Simulation summary

Ca₂PtAu (Amm2, No. 38)
functional: rev-vdW-DF2
mean density of states in a window of roughly ±0.2 eV centred on EF: 0.361 states/eV per atom
average Fermi velocity: 6.213 10⁵ m/s

Ca₆Ni₂PdIn₃ (Cmmm, No. 65)
functional: hybrid DFT (HSE06)
atomic volume: 25 Å^3/atom

Nb3In (Pm-3n), -0.5% biaxial strain in the (110) plane
functional: DFT (r2SCAN)
theoretical energy band gap: 0.0 eV
experimental value: unstrained Nb3In (Pm-3n): band gap = 0 eV (a metal, no gap)

CS₁₄ (R3̄m, No. 166), at 6 GPa
functional: vdW-DF-cx
theoretical energy band gap: 1.7 eV

AuCu₂SbS₄ (I4̄2m, No. 121)
functional: DFT (r2SCAN)
atomic volume: 21 Å^3/atom

ScSi₂ (Cmcm, No. 63), on the lattice of ScGe2
functional: DFT (PBEsol)
remark: without LO-TO splitting
highest Γ-point phonon frequency: 386 cm^-1

rock-salt TaC (Fm-3m), -0.5% biaxial strain in the (110) plane
functional: MS-PBEl
theoretical energy band gap: 0.0 eV

ZnAlBO4 (I-4)
functional: DFT (LDA)
theoretical energy band gap: 4.2 eV

BeHgGe₂As₄ (I4̄2m, No. 121)
functional: DFT (PBEsol)
remark: without LO-TO splitting
highest Γ-point phonon frequency: 512 cm^-1

Hf₄RhAu (P4/mmm, No. 123)
functional: r2SCAN+SOC
mean density of states in a window of roughly ±0.4 eV centred on EF: 0.571 states/eV per atom

NbAl (C2/m, No. 12)
functional: PBEsol+DMFT
theoretical energy band gap: 0.0 eV

LaZrZn6 (P-6m2)
functional: MACE-MPA-0 (machine-learned potential)
bulk modulus B0: 68 GPa